Calculated properties

[LDA] monoclinic hafnium triselenide (P2_1/m): volume = 22 Å³ per atom
[HSE06] Ti2Rh4SiGe (Cmmm), -0.75% biaxial strain in the (001) plane: volume = 14 Å³ per atom
[GFN1-xTB (tight binding)] rhombohedral Ga6InP7 (R3m), 2 GPa: volume = 22 Å³ per atom
[LDA] hexagonal yttrium disilicide (P6/mmm), +0.8% axial strain in the [0001] direction: volume = 18 Å³ per atom [expt.: unstrained YSi2 (P6/mmm): volume 17.71 Å³/atom (diffraction)]
[r2SCAN+SOC] monoclinic rhodium silicide (P2_1/c): volume = 13 Å³ per atom [expt.: volume 13.04 Å³/atom (diffraction)]
[r²SCAN] monoclinic Al4Ti3W (C2/m): volume = 16 Å³ per atom
[PBEsol] A15 AuV3, ε_biax = +0.8% in the (110) plane: volume = 14 Å³ per atom [expt.: unstrained AuV3 (Pm-3m): volume 15.57 Å³/atom (diffraction)]
[r²SCAN] orthorhombic C4Hf3Mo (Pmmm): volume = 12 Å³ per atom
[PET-OMat-S (machine-learned potential)] AlB2Cr2 MAB phase: volume = 9 Å³ per atom
[LDA] monoclinic O4ScY (Cm), ε_biax = +1% in the (010) plane: volume = 11 Å³ per atom
[OFR2] RhAu2Zn4 (I4/mmm): volume = 16 Å³ per atom
[r²SCAN] monoclinic MoNb3 (C2/m): volume = 17 Å³ per atom
[r2SCAN+D3(BJ)] rhombohedral BaMgO8S2 (R-3): volume = 12 Å³ per atom
[rigid-ion Morse (force field)] SrMg2Ti2O7 (Imm2) (remark: doubtful): volume = 11 Å³ per atom
[r²SCAN] Ti5MoCo4 (P4/mmm): volume = 13 Å³ per atom
[r²SCAN] tetragonal AuCuLa10 (I4/mmm): volume = 33 Å³ per atom
[rSCAN] cubic PPdY (F-43m): volume = 20 Å³ per atom
[vdW-DF2] CaPt3P (P4mm): volume = 20 Å³ per atom
[PBEsol] tetragonal Mg3MnSe4 (P-42m): volume = 26 Å³ per atom
[r2SCAN+SOC] YAlSi (I41md): volume = 20 Å³ per atom [expt.: YAlSi (Cmcm): volume 19.57 Å³/atom (diffraction)]
[HSE12+SOC] hexagonal Au2CaGa3 (P6/mmm): volume = 19 Å³ per atom
[HSE06] tetragonal AgAlCu (I4mm): volume = 15 Å³ per atom
[AM05] Li3Ag3Sb2O8 (R3): volume = 13 Å³ per atom
[revTPSS] tetragonal MgSc2Sn (P4/mmm): volume = 22 Å³ per atom